Computed values

Zn₅Hg₂Se₇ [#160] by PET-OMat-S (machine-learned potential) → bulk elastic modulus 50 GPa
InAl4P4Sb [R3m], +1% biaxial strain in the (0001) plane by HSE → perpendicular strain ε⊥ along the (0001) normal -0.508 %
TiFe₂Si [#225] by HSE → theoretical minimum direct energy gap 2.108 eV [observed: TiFe2Si (full Heusler L2_1, Fm-3m): band gap 0.4 eV (film, 300 K, optical absorption)]
Nb2WMoSe8 [Pmm2] by rev-vdW-DF2 → heat of formation -0.73 eV atom⁻¹
Nb₂TaMo₆ [#12], under uniaxial strain of -1.5% in the [100] direction by GGA-PBEsol → density of states within about 0.2 eV of the Fermi energy 0.500 states/eV per atom, elastic strain energy 3.149 meV atom⁻¹, axial stress under uniaxial loading (tensile positive) -4.013 GPa
TlHgBr3 [Pm-3m] by optB88-vdW → heat of formation -0.95 eV atom⁻¹
Zn₂LaAuTe₄ [#10], at a pressure of 2 GPa by GGA-PBEsol (remark: doubtful: the cell's symmetry or starting geometry may have kept it from a lower structure) → density of states within about 0.2 eV of the Fermi energy 0.291 states/eV per atom
TiIrNi₂Ge₂ [#99] by HSE12s → mean atomic volume 13.3 A^3/atom
CS2 [Cmce], -1.6% biaxial strain in the (001) plane by HSE06+D3 → theoretical energy band gap 4.29 eV
PbGe₂Br₆ [#12] by r2SCAN+rVV10 → heat of formation -0.90 eV atom⁻¹
Y₃Sc₃Al₂N₈ [#160], under uniaxial strain of -0.75% in the [1-100] direction by GGA-PBEsol → elastic strain energy 0.600 meV atom⁻¹, axial stress under uniaxial loading (tensile positive) -2.229 GPa
Ta₃NbO₅ [#8] by vdW-DF-cx → density of states within about 0.2 eV of the Fermi energy 0.321 states/eV per atom
CaMg2Au2 [I4/mmm], on the lattice of BaMg2Au2 by r²SCAN → density of states within about 0.2 eV of the Fermi energy 0.414 states/eV per atom
Ti₁₂Cu₃Ni [#139], uniaxially strained by +2% along [110], zero transverse strain by HSE → theoretical energy band gap 0.00 eV
Cs₂RbNbOF₅ [#107], under biaxial strain of +1% in the (100) plane by GGA-PBEsol → density of states within about 0.2 eV of the Fermi energy 0.548 states/eV per atom, elastic strain energy 0.337 meV atom⁻¹, average in-plane stress (tensile positive) 0.457 GPa
Ga₄TaNb₃O₁₆ [#5] by evGW0@r2SCAN → theoretical energy band gap 5.17 eV